## hexagonal K3Sb, at 3 GPa
r2SCAN meta-GGA results
lattice constant a: 5.779 Å
lattice constant c: 10.13 Å
density: 2.709 g/cm³
mean distance to the nearest neighbour: 3.333 Å
shortest distance from Sb to its first shell of neighbours: 3.336 Å
longest distance from Sb to its first shell of neighbours: 3.729 Å
measured: K3Sb (P63/mmc) at ambient pressure: a = 6.037 Å; K3Sb (hexagonal, P63/mmc) at ambient pressure: density = 2.35 g/cm³ (calculated from crystal structure)

## HgCd2MgTe4 (Cm), uniaxial strain ∥ [001]: -1.2%
DFT (PBEsol) results
lattice constant a: 15.24 Å
lattice constant b: 4.612 Å
lattice constant c: 7.811 Å
density: 5.907 g/cm³
mean distance to the nearest neighbour: 2.790 Å
shortest distance from Te to its first shell of neighbours: 2.779 Å

## Mn3CuV4O12 (R-3)
PBE+U results
lattice constant a: 10.59 Å
lattice constant c: 6.450 Å

## Zn5MgS6 (Cm), uniaxial strain ∥ [001]: +2%
DFT (PBE) results
lattice constant a: 14.27 Å
lattice constant b: 3.859 Å
lattice constant c: 9.429 Å
density: 3.614 g/cm³
mean distance to the nearest neighbour: 2.371 Å
shortest distance from S to its first shell of neighbours: 2.360 Å